{"compound": "CrNbS2", "space_group": "Pc", "method": "r2SCAN+rVV10", "volume per atom [A^3/atom]": 15.9}
{"compound": "Ga₃TiO₆", "space_group": "R-3m", "method": "r2SCAN+U", "volume per atom [A^3/atom]": 11.4}
{"compound": "CuPI5", "space_group": "P21", "method": "HSE06+D3", "volume per atom [A^3/atom]": 33.4}
{"compound": "Li₃₆Ni₉Ge₂O₃₁", "space_group": "C2", "method": "r2SCAN+U", "volume per atom [A^3/atom]": 9.0}
{"compound": "Tc₅RuSb", "space_group": "P2₁/m", "method": "r2SCAN meta-GGA", "volume per atom [A^3/atom]": 16.4}
{"compound": "AgBi₂Te₄", "space_group": "Pm", "method": "r2SCAN+rVV10", "volume per atom [A^3/atom]": 31.7}
{"compound": "Mn₄Fe₅", "space_group": "I4/mmm", "method": "r2SCAN meta-GGA", "volume per atom [A^3/atom]": 12.6}
{"compound": "Rh₂Al₂Bi", "space_group": "C2/m", "method": "r2SCAN+rVV10", "volume per atom [A^3/atom]": 17.4}
{"compound": "C₃Sb₅As", "space_group": "R-3m", "method": "r2SCAN+rVV10", "volume per atom [A^3/atom]": 24.4}
{"compound": "LaMn₂Si₂", "space_group": "I4/mmm", "method": "r2SCAN meta-GGA", "volume per atom [A^3/atom]": 18.5, "observed": "volume = 18.03 Å³/atom (diffraction)"}
{"compound": "Zr₂B₂N", "space_group": "R-3m", "method": "r2SCAN meta-GGA", "volume per atom [A^3/atom]": 11.0}
{"compound": "Sr2Ag2O3", "space_group": "Fdd2", "method": "HSE06 hybrid DFT", "volume per atom [A^3/atom]": 17.6}
{"compound": "ScRu3Ge", "space_group": "P21/m", "method": "r2SCAN meta-GGA", "volume per atom [A^3/atom]": 15.2}
{"compound": "Fe3CoB3", "space_group": "Cmcm", "method": "r2SCAN meta-GGA", "volume per atom [A^3/atom]": 8.6}
{"compound": "Sn₂O₄Se", "space_group": "P-3m1", "method": "r2SCAN+rVV10", "volume per atom [A^3/atom]": 16.2}
{"compound": "Li5Fe4Co2As6", "space_group": "P4mm", "method": "r2SCAN meta-GGA", "volume per atom [A^3/atom]": 16.0}
{"compound": "Cr₂GeTe₃", "space_group": "P2₁/m", "method": "r2SCAN+rVV10", "volume per atom [A^3/atom]": 24.9}
{"compound": "MgGe₂Bi₂", "space_group": "P3m1", "method": "r2SCAN+rVV10", "volume per atom [A^3/atom]": 27.7}
{"compound": "PdSi3", "space_group": "I-4m2", "method": "r2SCAN meta-GGA", "volume per atom [A^3/atom]": 18.4}
{"compound": "Rb₇Mn₂I₁₁", "space_group": "C2", "method": "r2SCAN+U+rVV10", "volume per atom [A^3/atom]": 46.5}
{"compound": "HfTa₂O₇", "space_group": "P2₁/c", "method": "r2SCAN+rVV10", "volume per atom [A^3/atom]": 11.7}
{"compound": "K₂Ba₂SCl₄", "space_group": "Cm", "method": "r2SCAN meta-GGA", "volume per atom [A^3/atom]": 31.6}
{"compound": "Sr2ZnCoO4", "space_group": "P21/c", "method": "r2SCAN+U", "volume per atom [A^3/atom]": 13.8}
{"compound": "Sr₂IrSiSe₆", "space_group": "P-1", "method": "r2SCAN meta-GGA", "volume per atom [A^3/atom]": 26.6}